Computed values

hexagonal Al4C4Si, at 1.5 GPa
functional: r2SCAN-L
cell volume per atom: 11.1 A^3/atom
measured: Al4C4Si (P63mc) at ambient pressure: volume = 11.20 Å³/atom (298 K, diffraction)